DFT results

Crystal  Symmetry  System  Functional  V/N [Å3/atom]  experiment
post-perovskite NaZnF3  Cmcm  -  HSE06 hybrid DFT  11.6  NaZnF3 (Pnma): volume = 11.72 Å³/atom (293 K, diffraction)
Al1 Cl1 O1  Pmmn  -  r2SCAN meta-GGA  15.3  volume = 16.71 Å³/atom (diffraction)
CdFeTeO6  P312  -  r2SCAN+U  12.2  -
BaMg2Sb2  P-3m1  -  rev-vdW-DF2  32.2  volume = 31.92 Å³/atom (diffraction)
CsNa2TaSe4  I-42m  -  r2SCAN meta-GGA  33.4  -
K2Ti6O12Se  C2/m  -  r2SCAN+rVV10  14.4  -
LaCdAs2  P21/m  -  r2SCAN+rVV10  23.9  -
Ge2 Sb4 Zr3  P4/nmm  spin polarisation off  r2SCAN meta-GGA  22.4  -
NiMnVO5 (nickel manganese vanadium oxide)  C2/c  -  PBE+U  12.4  -
YNiSi2  Cmcm  -  r2SCAN meta-GGA  16.1  -
ordered AuI1.5Br0.5  P-1  -  optB86b-vdW  32.8  -
P2 S6 Sn2  Cc  -  r2SCAN+rVV10  24.5  P2 S6 Sn2 (P21/c): volume = 22.66 Å³/atom (diffraction)
FeSbO4  I41md  -  r2SCAN+U  11.1  -
BaSr2Hf2O7 (barium strontium hafnium oxide)  I4/mmm  -  PBE0  15.0  -
KRu2Si2 (potassium ruthenium silicide)  I4/mmm  -  DFT (PBE)  21.2  -
S2Br2  I-4  -  r2SCAN+D4  34.8  S2Br2 (Aea2): volume = 30.02 Å³/atom (diffraction)